| Crystal | Symmetry | Case | Method | Volume per atom [Å3/atom] | measured |
|---|---|---|---|---|---|
| ordered Mg0.4Cd0.2Zn0.4S | #160 | - | MACE-MPA-0 (machine-learned potential) | 22.6 | - |
| 6H-SiC | P63mc | started as P63mc (form 2) | Tersoff (force field) | 10.4 | volume 10.36 Å³/atom (6-layer polytype, diffraction) |